DFT results

We ran LDA on BeCd2ZnSe4 [R3m] (remark: doubtful: it includes the strain energy of another functional's geometry) and found that its formation energy is -0.55 eV per atom.

We ran r2SCAN+D3(BJ)-ATM on zircon-type HfO4Si and found that its formation energy is -3.48 eV per atom. Experiment gives it a formation enthalpy of -2050 kJ/mol (powder, 298 K, drop solution calorimetry).

When TaNi6Tl [P4/mmm] is calculated with LDA, the formation energy is -0.18 eV per atom.

We ran HSE06 on Al2MgSrZn2 [#164] (remark: doubtful: it includes the strain energy of another functional's geometry) and found that its formation energy is -0.17 eV per atom.